Computed values

Li3AgAl4Te8 (P-4); HSE06; computed band gap with SOC: 2.76 eV
ZnCa (No. 221); PBEsol; phonon-limited electrical resistivity at room temperature in the lowest-resistivity direction: 14.85 uOhm cm; resistivity anisotropy ρ_max/ρ_min: 1.00; resistivity due to phonon scattering at 77 K, calculated with Ziman's formula: 3.00 uOhm cm; relative temperature coefficient of the electron-phonon resistivity, d(ln ρ)/dT, at room temperature: 0.35 % per K; electron momentum relaxation time at room temperature (Drude model): 9.4 fs; PBEsol plasma energy: 5.93 eV
TiPN3 (P21); r2SCAN; E_f: -0.91 eV/atom
LuNaO2 (No. 166); the Bethe-Salpeter equation (on r²SCAN's bands); BSE-calculated electron–hole binding energy of the lowest-lying spin-singlet exciton: 0.632 eV
Cd2PI (No. 112); r2SCAN; density ρ: 4.96 g/cm³; energy above the convex hull of competing phases: 18 meV per atom; cohesive energy: 2.08 eV/atom
ThCr2Si2-type LaCo2Si2 (I4/mmm); r2SCAN; max. atomic moment: 0.75 Bohr magnetons; saturation magnetization: 0.00 T; Fermi-level spin polarization magnitude: 0.0 %; min(E_non-FM) − E_FM: -26 meV per magnetic atom
TaLaO4 (No. 36); r²SCAN+rVV10; volume per atom: 13.5 Å3/atom; vs measured: volume 13.70 Å³/atom (diffraction)
Pd2Mg2Sr (No. 139); r2SCAN; ρ(300 K) for 8 nm × 8 nm wire from r2SCAN: 17.6 uOhm cm
AlRbSiTe4 (No. 23); r²SCAN+rVV10; total magnetic moment per atom: 0.00 Bohr magnetons per atom
BaNaP (No. 189); optB86b-vdW; total magnetic moment per atom: 0.00 Bohr magnetons per atom
MgKAs (No. 129); HSE06; volume per atom: 26.9 Å3/atom
NiScAsH (No. 129); r2SCAN; E_f: -0.80 eV/atom
cubic perovskite SrSiO3; HSE06; computed E_g^dir: 5.41 eV
C15b Laves phase SnCu4Mg; r2SCAN; planar-surface α_s: 33 %; plasmonic quality factor −ε_1/ε_2 at 555 nm: 0.77; 555 nm reflectivity: 73 %; visible light transmittance of a film 10 nm thick: 14 %; reflectance contrast between polarisations at 555 nm: 0 points; ratio of the second-largest to the largest principal plasma energy: 1
InBr (No. 63); r²SCAN, of the electrons alone, at long wavelengths; optical refractive index: 2.615; optical birefringence: 0.276
C3SeCl (No. 28); r²SCAN+D4; E_f: 0.25 eV/atom
K2VOF5 (I4mm); r2SCAN; computed Kane energy E_P of the lowest direct interband transition: 0.00 eV
Sn2Y3Ge3 (No. 63), wavelength: 633, thickness: 10; r²SCAN+rVV10, for the best-conducting or the mean polarisation; ħω_p of the lowest plasmon (most conductive polarisation or polarisation average): 14.89 eV
Ta2SrO6 (No. 55); r2SCAN; total (electronic + ionic) dielectric constant: 38.5; vs measured: Ta2SrO6 (phase not stated): static permittivity 110
Sr2TeO3Br2 (No. 1); r2SCAN; optical dielectric constant calculated with r2SCAN: 3.12
Cd2LiSbTe (No. 160); r2SCAN; E_f: -0.44 eV/atom
NaKTe (No. 62); r²SCAN+rVV10, at 300 K with vibrations; phonon-corrected volume V at room temperature from the r2SCAN meta-GGA: 34.09 Å3/atom; vs measured: volume 33.78 Å³/atom (diffraction)
IrLaS6 (No. 148); r2SCAN; volume per atom: 20.0 Å3/atom
Pt2Ca2Si (No. 43); r2SCAN; E_f: -1.09 eV/atom
CaSrSi (No. 189); r2SCAN; E_f: -0.51 eV/atom
Cu2Li3SbO6 (No. 15), compare: mixture; LDA; computed LDA band gap: 0.00 eV
ThGa2SrO6 (No. 146); r2SCAN; volume per atom: 11.7 Å3/atom
La5Ge3C (No. 193); r²SCAN+rVV10; total magnetic moment per atom: 0.00 Bohr magnetons per atom
SbO(OH) (P21); HSE06; computed E_g^dir: 4.51 eV
GaNaSe2 (No. 122); r2SCAN; density ρ: 3.94 g/cm³; cohesive energy: 3.26 eV/atom
BiAcSb2O8 (No. 5); r2SCAN; largest squared coupling factor of the longitudinal thickness mode: 10.0 %; d_33,max: 21.4 pC/N; e_33,max: 1.66 C/m²; maximum e31,f: 2.00 C/m²; highest longitudinal piezoelectric g constant: 100.8 mV m/N; maximum piezoelectric energy-harvesting FOM (e31,f)²/(ε_0ε_r): 17.3 GPa
SrBa2 (No. 65); PBEsol; logarithmic average phonon frequency ω_log: 5.2 meV; λ × mean-squared phonon energy: 10 meV²